First-principles data

Cu3SnO4 in P21/c was studied in r²SCAN+rVV10 (remark: the magnetic order is undecided), where its net spin moment equals 0.1 Bohr magnetons per atom.

DyNiPtO4 in P-1 was studied in r²SCAN+U, where its D_calc equals 9.36 g/cm^3, its E_hull (compound itself excluded from the hull) equals 96 meV/atom and its electronic DOS g(EF) equals 0.13 per eV per atom.

Mg2Ga2O5 in C2/m was studied in r2SCAN meta-GGA, where its volume equals 10 Å3/atom.

Within r2SCAN meta-GGA, Sc2GaP in Cmcm is found to have a bulk modulus B of 88 GPa.

ZrTiCr2Mn2 in Imm2 was studied in r2SCAN meta-GGA, where its volume equals 15 Å3/atom.

TiTa3C in Pm was studied in r2SCAN meta-GGA, where its volume equals 15 Å3/atom.

Within r2SCAN meta-GGA, LiAl2H7 in C2/c is found to have a D_calc of 1.35 g/cm^3, an E_hull (compound itself excluded from the hull) of 7 meV/atom and a cohesive energy per atom of 2.67 eV per atom.

PtGa2SiS6 in P21/c was studied in HSE06+D3, where its calculated minimum direct band gap equals 2.48 eV and its D_calc equals 4.68 g/cm^3.

Within PBEsol+DMFT at 600 K with a fixed double counting, paramagnetic, YNb3Fe8 in P3m1 (double counting: fixed, bands: pbesol, kelvin: 600) is found to have a paramagnetic DMFT band gap of 0.0 eV, a ratio of the DMFT effective mass to the band mass of 2.18, a linear specific-heat coefficient γ (DMFT, per f.u.) of 120.1 mJ/(mol K²), a max. long-lived local moment mz (DMFT, PM phase) of 1.06 μ_B and a maximum root-mean-square z component of the instantaneous local moment in DMFT of 2.10 μ_B.

PtInSi2 in P21/m was studied in r2SCAN meta-GGA, where its volume equals 19 Å3/atom.

Si2CO2 in P21 was studied in r²SCAN+rVV10, where its formation energy per atom equals -1.6 eV per atom.

nitronium nitrate (N2O5) in P63/mmc (nonmagnetic calculation) was studied in r²SCAN+rVV10, where its formation energy per atom equals -0.2 eV per atom. Measurements on N2O5 (P63/mmc) find a formation enthalpy of -43.1 kJ/mol (at 298 K).

2H-WS2 in P63/mmc was studied in r²SCAN+D4, where its volume equals 18 Å3/atom. Measurements on it find a volume of 17.68 Å³/atom (diffraction).

Within r2SCAN meta-GGA, NdCu2O4 in C2/c is found to have a maximum altermagnetic spin splitting of 0.14 eV, an avg. altermagnetic splitting ΔE_avg of 0.035 eV and an E(lowest non-altermagnetic order) − E(lowest altermagnetic order) of 1.5 meV per magnetic atom.

a ScRe2C2(10-10) slab in P-3m1 was studied in r2SCAN meta-GGA, where its work function φ equals 3.8 eV.

Within r²SCAN+U, MnPoO3 in Pnma is found to have a volume of 13 Å3/atom.

a CuMn4GaSe8(2 1 0) slab in F-43m was studied in r2SCAN meta-GGA, where its E_surf equals 0.5 J/m2.

Within r²SCAN+rVV10, Ag2HgSiS4 in I-4 is found to have a formation energy per atom of -0.4 eV per atom.

Within r²SCAN+rVV10, GaBi in Pnnm is found to have a net spin moment of 0.0 Bohr magnetons per atom.

CuCoO2 in P-1 was studied in r²SCAN+U, where its volume equals 12 Å3/atom. Measurements on CuCoO2 (R-3m) find a volume of 10.05 Å³/atom (diffraction).

Ba2GeSiP4 in P1 was studied in r2SCAN meta-GGA, where its D_calc equals 3.95 g/cm^3, its E_hull (compound itself excluded from the hull) equals 123 meV/atom and its cohesive energy per atom equals 3.99 eV per atom.

Within r²SCAN+rVV10, Ag2ZnPtS4 in P2/c is found to have a volume of 19 Å3/atom.

SrNiIrO6 in P312 was studied in r²SCAN+U, where its formation energy per atom equals -1.4 eV per atom.

Mg4HgO5 in I4/m was studied in r²SCAN+rVV10, where its volume equals 10 Å3/atom.

Y3BiO6 in Pca21 was studied in r²SCAN+rVV10, where its volume equals 15 Å3/atom.

Within r2SCAN meta-GGA, PrZn3WN5 in P213 (remark: 4f moments left out) is found to have a net spin moment of 0.0 Bohr magnetons per atom.

YFeCuGe2 in P21/m was studied in DFT (PBEsol), where its bulk modulus B equals 121 GPa.

LiGeSe in P-3m1 was studied in r²SCAN+rVV10, where its net spin moment equals 0.0 Bohr magnetons per atom.

Within r2SCAN meta-GGA, a Mo4NH2(1 0 1) slab in Pbam is found to have an E_surf of 2.3 J/m2.

ZrTaN3 in Pnma was studied in r2SCAN meta-GGA, where its net spin moment equals 0.0 Bohr magnetons per atom.

Zr3Se5 in P-1 was studied in r²SCAN+rVV10, where its volume equals 24 Å3/atom.

Within r²SCAN+rVV10, InGeSb in P3 is found to have a formation energy per atom of -0.1 eV per atom.